DFT results

formula; symmetry; case; experimental value; method; remark; result
TaGe; F-43m; -; -; r²SCAN; -; "average DOS within approximately ±0.2 eV of the Fermi level 0.684 states/eV per atom; ⟨v_F⟩ 4.372 10⁵ m/s; elastic stiffness constant C11 111.4 GPa; elastic stiffness constant C12 89.78 GPa; elastic stiffness constant C44 -6.45 GPa"
ordered HgS0.5Te0.5; No. 156; -; -; PET-OMat-S (machine-learned potential); without LO-TO splitting; highest phonon wavenumber at q = 0 (without LO–TO splitting) 217 cm⁻¹
Mg2Re2O7; Fd-3m; -; -; GGA-PBEsol; -; "calculated density 7.058 g/cm³; avg. NN distance r_NN 1.997 Å; a-axis length 10.01 Å; average distance from the Mg site to its 2 nearest neighbors 2.167 Å"
InBP2; R3m; -; -; MACE-MPA-0 (machine-learned potential); -; volume per atom 18.3 Å^3/atom
Co2OS; No. 156; -; -; GGA-PBEsol; -; "a-axis length 3.163 Å; c 5.571 Å; calculated density 5.710 g/cm³; avg. NN distance r_NN 1.947 Å"
HfSe2 (hafnium diselenide); No. 14; -; HfSe2 (P-3m1): density = 7.46 g/cm³; GGA-PBE; -; "a-axis length 6.423 Å; length of lattice vector b 6.694 Å; c 6.696 Å; calculated density 7.858 g/cm³; avg. NN distance r_NN 2.669 Å; β angle of the conventional unit cell 99.00 degrees"
polar orthorhombic zirconia; -; biaxially strained by +1% in the (001) plane; -; r²SCAN; -; "hole conductivity effective mass (directional harmonic mean) 1.935 m_e; E_strain 3.029 meV/atom; average of the two in-plane principal stresses (tension taken as positive) 4.144 GPa"
SrSnF4; No. 166; -; -; GGA-PBEsol; -; calculated smallest valence-to-conduction band gap at the same k-point 3.866 eV
In2ClI; Amm2; -; -; HSE06@PBE; -; calculated smallest valence-to-conduction band gap at the same k-point 1.679 eV
Ge4S2SeTe; No. 8; +3% strain applied along the [001] axis; -; PET-OMAD-S (machine-learned potential); -; "E_strain 4.679 meV/atom; axial stress under uniaxial loading (tensile positive) -1.108 GPa"
ordered Hf0.75Zr0.25N; No. 65; -; -; GGA-PBE; -; E_form -1.89 eV per atom
ordered CdS0.5Te0.5; No. 115; -; -; HSE06; -; calculated smallest valence-to-conduction band gap at the same k-point 1.429 eV
Ge2BiSbS5; No. 160; -; -; PBE0; doubtful: the step to a band edge, which was taken from another method's bands, may not hold here; calculated smallest valence-to-conduction band gap at the same k-point 0.672 eV
anatase-type tin dioxide; -; -; SnO2 (P42/mnm): volume = 11.92 Å³/atom (diffraction); GGA-PBEsol; -; volume per atom 13.7 Å^3/atom
InSc2Al3N6; Amm2; -; -; GGA-PBEsol; -; volume per atom 10.1 Å^3/atom
spinel CdCr2S4; Fd-3m; +1% biaxial strain in the (001) plane; unstrained CdCr2S4 (spinel, Fd-3m): density = 4.259 g/cm³ (theoretical full density); GGA-PBE; -; "calculated density 4.145 g/cm³; avg. NN distance r_NN 2.436 Å; distance from chromium to the closest atom in its first coordination shell 2.420 Å; d_max from Cr to its first coordination shell 2.434 Å; out-of-plane strain ε_⊥ for the (001) orientation -1.221 %"